First-principles data

| crystal | symmetry | system | method | result | measured |
|---|---|---|---|---|---|
| ordered MgCd1.5Zn0.5Sc | P-4m2 | - | HSE12s | density of states within about 0.2 eV of the Fermi energy 0.328 states/eV per atom | - |
| Pt2B | P4/mmm | - | hybrid DFT (HSE06) | density of states within about 0.4 eV of the Fermi energy 0.225 states/eV per atom; G_H 81.61 GPa; Hill-averaged Young's modulus 223.2 GPa; highest phonon frequency at q = 0 for the cell used in the calculation 279.9 cm⁻¹; Poisson's ratio (Voigt–Reuss–Hill average) 0.367 | - |
| YCu3Al2 | Cmmm | - | PET-MAD-S 1.6 (machine-learned potential) | mean atomic volume 15.7 Å3/atom | - |
| Pd2HgCu3 | P4/mmm | - | BEEF-vdW | density of states within about 0.2 eV of the Fermi energy 0.302 states/eV per atom | - |
| Hf2ZrS6 | Cm | -1% uniaxial strain along [100] | r2SCAN0 | computed smallest valence-to-conduction band gap at the same k-point 2.889 eV; strain energy per atom 0.671 meV atom⁻¹; axial stress under uniaxial loading (tensile positive) -0.942 GPa | - |
| LaPd5Al2 | I4/mmm | - | PET-OMat-S (machine-learned potential) | formation energy from the elements -0.88 eV atom⁻¹ | - |
| BaS3 | P-421m | - | DFT (r2SCAN) | mean atomic volume 25.1 Å3/atom | BaS3 (P21212): volume = 24.16 Å³/atom (diffraction) |
| K4Ga3BC4 | Imm2 | - | DFT (LDA) | computed electronic band gap 0.00 eV | - |